C10H8CoN6O4S2 (P-1): calculated and measured properties

### Volume
| source | value | notes |
|---|---|---|
| r²SCAN+rVV10 | 10.87 Å³/atom | calculated |
| lab | 11.43 Å³/atom | 293 K, diffraction |